compound & symmetry & case & experiment & theory & remark & result \\
\hline
(100) ordered HgS0.8Se0.2 surface & I-4m2, No. 119 & t_film = 8.4 Å & - & PBEsol & - & mean nearest-neighbour distance 2.492 angstrom; vertical distance between the film's topmost and bottommost nuclei 6.830 angstrom; shortest interatomic distance 2.463 angstrom \\
(001) Cu2NiSn surface & Cmcm, No. 63 & t_film = 4.3 Å & - & AM05 & - & γ_surf 1.5 J m⁻² \\
SnPt2SSe5 & Cm & sheet, 1 layer & - & PBE+D3(BJ) & - & formation energy from the elements -0.3 eV per atom \\
CuPt-ordered Ga0.5Al0.5As & - & - & - & HSE06@PBE & - & computed band gap Eg 1.6 eV \\
(10-10) Ta2NbN3 surface & P-62c, No. 190 & t_film = 13.6 Å & - & PBE & - & γ_surf 3.0 J m⁻² \\
RuIr & P4/mmm & - & - & PBEsol & - & a-axis lattice constant 2.682 angstrom; c-axis lattice parameter 3.805 angstrom; theoretical density 17.79 g cm⁻³; mean nearest-neighbour distance 2.682 angstrom; shortest interatomic distance 2.682 angstrom \\
TiCo4Al & F-43m, No. 216 & neutral V_Al, supercell of 24 atoms & - & PBEsol & - & N(E) within ~0.4 eV of EF 1.272 states/eV per atom; spin polarization near the Fermi level -33.62 %; total spin moment ms of the cell 9.194 μB; largest local spin magnetic moment μ_spin 0.717 μB \\
ordered In0.5Al0.5Se & - & sheet & - & PBE & - & computed band gap Eg 1.6 eV \\
BaZn2P2 & I4/mmm & (101) surface, 11.4 Å film & BaZn2P2 (I4/mmm): ionisation energy 4.9 eV (powder, photoelectron yield spectroscopy) & revPBE & - & E_vac − E_VBM 4.5 eV \\
(11-20) SiC surface & R-3m, No. 166 & t_film = 13.9 Å & SiC (phase not stated): mean surface energy 2.8 J/m² (ceramic) & MEAM (force field) & - & γ_surf 3.4 J m⁻² \\
ordered Cd0.6Zn0.3Hg0.1Se0.2Te0.8 & C2, No. 5 & - & - & SevenNet-0 (machine-learned potential) & - & polycrystalline shear modulus in the Voigt-Reuss-Hill approximation 10.49 GPa; VRH Young's modulus 28.69 GPa; highest Γ-point phonon frequency of the simulation cell 165.4 cm-1; energy relative to the composition-weighted average of Cd3Hg2SeTe4 and Cd3Zn2SeTe4 in their I-4m2 forms 0.603 meV atom⁻¹; ν_VRH 0.368; longitudinal sound velocity vl (polycrystalline) 2.978 km/s \\
(010) Ti3Cr3S surface & Cm, No. 8 & t_film = 3.8 Å & - & LDA & doubtful & work function Φ 3.8 eV \\
ordered Mo0.5W0.5S2 & P-6m2, No. 187 & Sb_Mo, substituted fraction x = 1/4 & - & WC & doubtful & total spin moment ms of the cell 0.176 μB; largest local spin magnetic moment μ_spin 0.034 μB \\
ordered Mg0.5Zn0.5SiO3 & R3, No. 146 & - & - & PBE+U & doubtful: it includes the strain energy of another functional's geometry & energy relative to the composition-weighted average of ZnSiO3 and MgSiO3 in their R32 forms -8.054 meV atom⁻¹ \\
Ta2Nb4C3 & P-3m1, No. 164 & - & - & PBE & - & N(E) within ~0.4 eV of EF 0.419 states/eV per atom \\
(11-20) NbS surface & P-6m2, No. 187 & t_film = 6.5 Å & - & MS2 & - & N(E) within ~0.2 eV of EF 0.586 states/eV per atom \\
(001) CaC2-type BaO2 surface & - & t_film = 16.9 Å & - & HSE06@PBE & - & computed band gap Eg 4.0 eV \\
(010) ordered In0.25Ga0.25Al0.5P surface & Cm, No. 8 & t_film = 6.0 Å & - & HSE06@PBE & - & computed band gap Eg 1.3 eV \\
(10-10) NiAs-type CrSb surface & - & t_film = 10.4 Å & - & LDA & doubtful: a reported test of magnetic order or of stability may not show what is said of it & spin polarization near the Fermi level 43.12 % \\
Ni3Cd2Sn2 & C2/m, No. 12 & - & - & PET-OMat-S (machine-learned potential) & - & formation energy from the elements -0.1 eV per atom \\
ordered Cd0.75Zn0.25Se0.5Te0.5 & P3m1, No. 156 & neutral Cd_Se (next to 1 Cd and 3 Zn), supercell of 32 atoms & - & HSE06@PBE & - & computed widest gap in the density of states around EF 0.313 eV; computed energy gap between occupied and unoccupied states 0.029 eV \\
hexagonal α-Al2S3 & - & As_S (site 2 of 3), substituted fraction x = 1/18 & - & PBE & - & a-axis lattice constant 6.630 angstrom; c-axis lattice parameter 17.54 angstrom; average of the 3 shortest interatomic distances from the doping site 2.530 angstrom; lattice volume change on a per-atom basis 1.499 % \\
GaAl5P6 & P3m1, No. 156 & neutral V_Al (site 3 of 5), 36-atom simulation cell, with respect to the elemental phases & - & PBEsol & - & ΔEf 5.1 eV \\
ZrTaC2 & R-3m, No. 166 & neutral Zr_Ta, 28-atom simulation cell, with respect to the elemental phases & - & SevenNet-0 (machine-learned potential) & - & ΔEf -0.3 eV \\
(0001) α-quartz GeO2 surface & P3221, No. 154 & t_film = 5.6 Å & - & rigid-ion Morse (force field) & - & γ_surf 2.3 J m⁻² \\
SrCa2MgPb2 & Pmn21, No. 31 & - & - & PBE & - & a-axis lattice constant 5.091 angstrom; length of lattice vector b 8.177 angstrom; c-axis lattice parameter 9.963 angstrom; theoretical density 4.856 g cm⁻³; mean nearest-neighbour distance 3.105 angstrom; shortest interatomic distance 2.902 angstrom \\
(11-20) GaAlNP surface & P3m1, No. 156 & t_film = 5.3 Å & - & PBEsol & - & γ_surf 0.7 J m⁻² \\
(100) ScAlPAs surface & Pmn21, No. 31 & t_film = 6.1 Å & - & PBE & - & conduction band minimum below the vacuum level 3.9 eV \\
ordered Bi2S0.5Se1.5Te & C2/m, No. 12 & - & - & rSCAN & doubtful: the gap is so narrow that the bands may be crossed or inverted & computed min. direct gap 0.129 eV \\
YSc2N3 & P4/mmm, No. 123 & - & - & MACE-MPA-0 (machine-learned potential) & - & formation energy from the elements -1.8 eV per atom \\
(100) ordered SnS0.5Se0.5 surface & Pmn21, No. 31 & t_film = 6.2 Å & - & HSE06 & - & computed min. direct gap 1.389 eV \\
KO3Cl phase II & R3m & Rb substituting for K, 1 in 7 & - & PET-OMat-S (machine-learned potential) & doubtful: it relaxed to a cell whose proportions differ from the given one's by over 8% & energy of substitution 0.0 eV \\